DFT results

crystal  symmetry  case  expt.  functional  remark  result
1T-HfSe2  P-3m1, no. 164  2D sheet, 5 layers  bulk HfSe2 (P-3m1): band gap 1.1 eV  HSE06@PBE  -  computed band gap 1.13 eV
OsRuAl4(100) surface  C2/m, no. 12  8.4 Å film  -  DFT-PBE  -  surface energy σ 1.87 J/m²
TiFeB2(100) surface  Pmn2_1, no. 31  9.1 Å film  -  DFT-r2SCAN  not the ground state  near-Fermi-level density of states (DOS, window half-width ≈ 0.2 eV) 0.491 states/eV per atom; spin polarization near the Fermi level 1.53 %; highest spin moment of any atom 1.988 Bohr magnetons
Al2GaP2As  Imm2, no. 44  -  -  DFT-PBE  -  average volume per atom 21.9 Å³ per atom
SnC3Si8  Cm, no. 8  -  -  DFT-PBE  -  average distance between C and its 4 nearest neighbours 1.966 Å
MoCoSi  F-43m  (110) surface, 9.7 Å film  -  optB86b-vdW  doubtful: it includes the strain energy of another functional's geometry  surface energy σ 2.13 J/m²
cubic SrTiO3  Pm-3m, no. 221  -  -  DFT-PBE  doubtful  reciprocal of the direction-averaged inverse hole effective mass 1.179 m_0
Al2Cu  P-3m1, no. 164  Fe dopant on a Cu site (Fe_Cu), 1 in 9  -  DFT-r2SCAN  -  energy of substitution 0.22 eV